Ir2Ni2Ge3Si (#6) / rSCAN / theoretical energy gap: 0.00 eV
Ni3Bi (#139) / GGA-PBEsol / bulk modulus K: 161 GPa
HfMo3Se2Te6 (#156) / N12 / theoretical energy gap: 0.00 eV
Mo3RuCN (#44) / r²SCAN / cell volume per atom: 12.0 A^3/atom
rock-salt TiC (Fm-3m), +1% uniaxial strain along [110], other dimensions held / r²SCAN / mean NN distance: 2.167 angstrom / minimum distance from C to its nearest neighbors: 2.167 angstrom / maximum first-shell C–neighbour separation r_max: 2.177 angstrom
La4TiZrO10 (Amm2) / MACE-MPA-0 (machine-learned potential) / formation enthalpy: -3.50 eV per atom
Sn2WMoS8 (#156), -1.5% [1-100] uniaxial strain / r2SCAN+D3(BJ) / uniaxial normal stress (compression negative): -2.967 GPa
CaPbSeS (#99) / HSE / average electron effective mass: 0.16 m₀
Ti6InSn (#200) / r²SCAN / formation enthalpy: -0.25 eV per atom
Al2B4PAs5 (#8) / SevenNet-l3i5 (machine-learned potential) (remark: without LO-TO splitting) / ω_max(Γ): 691 cm⁻¹
NaAuC2 (#123) / SCAN+rVV10 / theoretical minimum direct band gap: 1.111 eV
Ca2LaNbO6 (P21/c), +1% uniaxial strain along [001] / PET-MAD-S 1.6 (machine-learned potential) / cell volume per atom: 13.9 A^3/atom
Mg2PbZnTe4 (Pm), +0.5% uniaxial strain along [100] / GW (G0W0 from PBEsol) / theoretical energy gap: 1.20 eV
Al2SSe2 (#109), at a pressure of 4 GPa / r²SCAN / theoretical energy gap: 2.81 eV
monoclinic SrBiO3 / M06-HF / E_onset (α = 10 μm⁻¹): 7.601 eV / optical reflectivity at a wavelength of 589 nm: 9.631 % / refractive index at 589 nm: 1.900 / extinction coefficient at 589 nm: 0.000 / refractive index at 193 nm: 2.247 / extinction coefficient at 193 nm: 0.000
Nb4Ru5Pt (C2/m) / PET-MAD-S 1.6 (machine-learned potential) (remark: without LO-TO splitting) / ω_max(Γ): 237 cm⁻¹
orthorhombic potassium metaniobate / vdW-DF2 / cell volume per atom: 14.0 A^3/atom [observed: volume = 12.94 Å³/atom (diffraction)]
Au2Cu (#63), (001) in-plane biaxial strain of +2%, no out-of-plane cell relaxation / PET-MAD-S 1.6 (machine-learned potential) / E(ε) − E(0): 10.25 meV atom⁻¹ / mean biaxial stress (tension positive): 4.990 GPa
Nb2WMo4 (Fmm2), at 6 GPa / GGA-PBEsol / N(E) within ~0.2 eV of EF: 0.536 states/eV per atom
Pb3Te4 (#12) / GGA-PBEsol / bulk modulus K: 29 GPa
C8H32B6CrO2 (#14) / HSE (remark: not the ground state; doubtful: the run may have ended in a false, metastable or unconverged electronic or spin state) / magnetization M: 0.04 μ_B/atom
chalcopyrite zinc silicon diarsenide, -3.6% isotropic strain within the (110) plane / HSE / cell length a: 5.593 angstrom / c-axis length: 10.53 angstrom / crystallographic density Dx: 4.915 g/cm^3 / mean NN distance: 2.336 angstrom / minimum distance from Zn to its nearest neighbors: 2.404 angstrom / maximum first-shell Zn–neighbour separation r_max: 2.450 angstrom [observed: unstrained ZnSiAs2 (I-42d): density = 4.69 g/cm³ (298 K, pycnometry); unstrained ZnSiAs2 (chalcopyrite, I-42d): a = 5.606, c = 10.886 Å (298 K)]
WAl4 (#87) / MACE-MPA-0 (machine-learned potential) / cell volume per atom: 14.6 A^3/atom
ScSbSTe2 (#8) / HSE / theoretical energy gap: 0.00 eV